Simulation summary

rev-vdW-DF2 gives a 2D sheet of gallium selenide (GaSe) (C2/m) (1L) a VBM depth below vacuum of 5.5 eV. As measured, GaSe (P-6m2) has an ionisation energy of 5.4 eV (ultraviolet photoemission in ultrahigh vacuum).
rev-vdW-DF2 predicts that a 2D sheet of Bi2SeTe2 (R3m) (3-layer stack) (remark: doubtful) has a VBM depth below vacuum of 5.9 eV.
PBE+D3(BJ) gives the (110) surface of zinc-blende InP (F-43m) (10.4 Å film) a VBM depth below vacuum of 5.0 eV. Experiment gives it an ionisation energy of 5.69 eV ((110) face, photoelectric threshold).
GGA-PBEsol gives PbCdSSe (11-20) (R3m) (6.1 Å thick layer) a VBM depth below vacuum of 5.2 eV.
HSE06@PBE gives a sheet of CdCl2 (R-3m) (3 layers) a VBM depth below vacuum of 8.9 eV.
r²SCAN gives hexagonal lithium phosphide (11-20) (8.5 Å thick layer) a VBM depth below vacuum of 4.1 eV.
PBE+D3 gives a 2D sheet of In2SeS (P-3m1) (3-layer stack) (remark: doubtful) a VBM depth below vacuum of 5.8 eV.
GGA-PBE gives the (10-11) surface of BaAg2S2 (P-3m1) (13.5 Å film) a VBM depth below vacuum of 4.8 eV.
GGA-PBEsol gives CaHfO2F2 (11-20) (R3m) (5.5 Å thick layer) a VBM depth below vacuum of 7.2 eV.
HSE06@PBE predicts that CdZnSe2 (11-20) (R3m) (4.1 Å thick layer) has a VBM depth below vacuum of 6.4 eV.
SCAN gives a sheet of W3Se4S2 a VBM depth below vacuum of 5.5 eV.
HSE predicts that the (001) surface of lithium aluminum oxide (LiAlO2) (P4_12_12) (14.1 Å thick layer) has a VBM depth below vacuum of 7.5 eV.